Simulation summary

We ran PBEsol on UTl3 in Pm-3m and found that its average volume per atom is 25.2 A^3/atom. In the lab, it shows a volume of 25.54 Å³/atom (diffraction).

When Ta3Rh3Cu4 in P3m1 is calculated with PBEsol, the average volume per atom is 14.2 A^3/atom.

When tetragonal Pd4RuSc5 in #123 is calculated with r2SCAN+rVV10, the average volume per atom is 17.3 A^3/atom.

When NbRh2Fe in P4/mmm is calculated with rVV10, the average volume per atom is 15.1 A^3/atom.

We ran PBEsol+D3 on C2H6Cl2SO in P21 (at 6 GPa) and found that its average volume per atom is 9.5 A^3/atom.

When tetragonal MnPb3Ru4 in #139 is calculated with PBEsol, the average volume per atom is 16.6 A^3/atom.

When trigonal CsNO2 in #152 is calculated with revM06, the average volume per atom is 19.6 A^3/atom.

We ran HSE06+D3 on trigonal F6H8P2Ti in #164 and found that its average volume per atom is 11.0 A^3/atom.

When ZrGa2-type Al2Ti ((100) biaxial strain, ε = +0.75%) is calculated with vdW-DF2, the average volume per atom is 16.8 A^3/atom. Experiment gives unstrained Al2Ti (Cmmm) a volume of 16.09 Å³/atom (diffraction).

When rhombohedral AgHSeZn in #166 is calculated with LDA, the average volume per atom is 15.1 A^3/atom.

When PbBPO5 in P3121 (at 1.5 GPa) is calculated with MS-B86bl, the average volume per atom is 12.1 A^3/atom. In experiments on PbBPO5 (P3121) at ambient pressure, the volume is 11.55 Å³/atom (diffraction).

When tetragonal GaHfNbTi in #99 is calculated with PBEsol, the average volume per atom is 17.4 A^3/atom.

When rhombohedral Al4As4InSb in #160 ((0001) biaxial strain, ε = -1%) is calculated with GFN1-xTB (tight binding), the average volume per atom is 22.9 A^3/atom.

When cubic AlYZn2 in #225 is calculated with HSE06, the average volume per atom is 18.4 A^3/atom.

We ran PBEsol on In4Al3As6Sb in R3m and found that its average volume per atom is 26.8 A^3/atom.

When tetragonal BiPW in #139 is calculated with rev-vdW-DF2, the average volume per atom is 20.4 A^3/atom.

We ran HSE06 on trigonal Al3As6Ga2In in #156 (under uniaxial strain of +1.6% in the [11-20] direction) and found that its average volume per atom is 23.9 A^3/atom.

When orthorhombic CaKO6Ta2 in #65 is calculated with GAM, the average volume per atom is 13.0 A^3/atom.

We ran PBEsol on rhombohedral Bi2CaGeO6 in #146 and found that its average volume per atom is 13.4 A^3/atom.

We ran PBEsol on hexagonal FeHf3Sc2 in #194 and found that its average volume per atom is 20.2 A^3/atom.

When rhombohedral Rh3Y2Zr2 in #166 is calculated with PBEsol, the average volume per atom is 20.7 A^3/atom.

We ran r2SCAN+SOC on monoclinic Cd2SrTe4Y in #10 and found that its average volume per atom is 32.2 A^3/atom.

When tetragonal O4Pb2V in #139 is calculated with r²SCAN, the average volume per atom is 13.5 A^3/atom.

When orthorhombic O3TiZn in #62 is calculated with rigid-ion Morse (force field), the average volume per atom is 10.0 A^3/atom.

We ran CHGNet 0.3.0 (machine-learned potential) on monoclinic ordered ZnSe0.2Te0.8 in #8 and found that its average volume per atom is 28.4 A^3/atom.

When trigonal C6Si3Ti2V in #156 is calculated with r²SCAN, the average volume per atom is 11.5 A^3/atom.

We ran PBEsol on cubic Mn3Si in #223 (P = 4 GPa) and found that its average volume per atom is 10.5 A^3/atom. In the lab, Mn3Si (Fm-3m) at ambient pressure shows a volume of 11.67 Å³/atom (diffraction).

We ran PBEsol on orthorhombic Ge2Pd5Sr in #71 ((001) biaxial strain, ε = +3.6%) and found that its average volume per atom is 18.0 A^3/atom.

We ran r²SCAN on tetragonal Al4Co3Rh in #123 (under uniaxial strain of +0.75% in the [001] direction) and found that its average volume per atom is 11.8 A^3/atom.

We ran r2SCAN+SOC on hexagonal BaGe2 in #191 and found that its average volume per atom is 28.3 A^3/atom. Experiment gives BaGe2 (I41/amd) a volume of 27.93 Å³/atom (diffraction).

We ran OFR2 on ScHf2As in Cmcm and found that its average volume per atom is 20.1 A^3/atom.

We ran PBEsol on orthorhombic KNaO6Ta2 in #38 ((100) biaxial strain, ε = -1.5%) and found that its average volume per atom is 12.2 A^3/atom.